Simulation summary

r²SCAN+rVV10 predicts that Sr2RhAs (space group Amm2) has an atomic volume of 26.9 Å³ per atom.
r²SCAN+rVV10 gives ordered Sr0.5Ca0.5LaSe2 (space group P2/m) an atomic volume of 28.0 Å³ per atom.
DFT (r2SCAN) gives TiCuSi (space group Pnma) an atomic volume of 13.6 Å³ per atom.
DFT (r2SCAN) gives Ca3Rh2Sn7 (space group Cmmm) an atomic volume of 25.1 Å³ per atom.
r²SCAN+U+rVV10 gives Tl3TiCl6 (space group P2_1/c) an atomic volume of 28.4 Å³ per atom.
DFT (r2SCAN) gives Sc3HfSi8 (space group Pmm2) an atomic volume of 16.6 Å³ per atom.
DFT (r2SCAN) predicts that ZnMnAlS4 (space group Imma) has an atomic volume of 18.2 Å³ per atom.
DFT (r2SCAN) gives Mg5IrAg (space group P4/mmm) an atomic volume of 19.6 Å³ per atom.
r²SCAN+rVV10 gives C16H10AuN6NaS6 (space group P2_1/c) an atomic volume of 13.2 Å³ per atom.
DFT (r2SCAN) gives FePd2Pt (space group P21/m) an atomic volume of 14.5 Å³ per atom.
DFT (r2SCAN) predicts that Ca2AgZn3Al4 (space group P-4m2) has an atomic volume of 19.5 Å³ per atom.
r²SCAN+rVV10 gives Y7OsBr12 (space group R-3) an atomic volume of 30.7 Å³ per atom.
DFT (r2SCAN) gives Co2Ni6Pt (space group C2/m) an atomic volume of 11.2 Å³ per atom.
DFT (r2SCAN) gives SrCaHfSnO6 (space group F-43m) an atomic volume of 13.5 Å³ per atom.
r²SCAN+rVV10 predicts that HgBr2 (space group P-3m1) has an atomic volume of 29.4 Å³ per atom. In experiments on HgBr2 (Cmc21), the volume is 32.73 Å³/atom (diffraction).
r²SCAN+U gives Sr2CrPuO6 (space group P-1) an atomic volume of 13.3 Å³ per atom.
DFT (r2SCAN) predicts that SrMgAu2Ge (space group Imm2) has an atomic volume of 22.2 Å³ per atom.
r²SCAN+rVV10 predicts that ScNpCl6 (space group C2/m) has an atomic volume of 27.4 Å³ per atom.
DFT (r2SCAN) predicts that Ba3RhCu (space group P2_1/m) has an atomic volume of 37.0 Å³ per atom.
DFT (r2SCAN) predicts that TiNbV (space group P4/nmm) has an atomic volume of 16.6 Å³ per atom.
r²SCAN+U predicts that UTiF7 (space group P2_1) has an atomic volume of 15.4 Å³ per atom.
r²SCAN+rVV10 predicts that Ba6AsPo2I3 (space group C2/m) has an atomic volume of 42.7 Å³ per atom.
r²SCAN+U gives Mn3O4F2 (space group P2_1/c) an atomic volume of 10.3 Å³ per atom.
r²SCAN+U predicts that LiTlNpBr5 (space group C2/c) has an atomic volume of 35.9 Å³ per atom.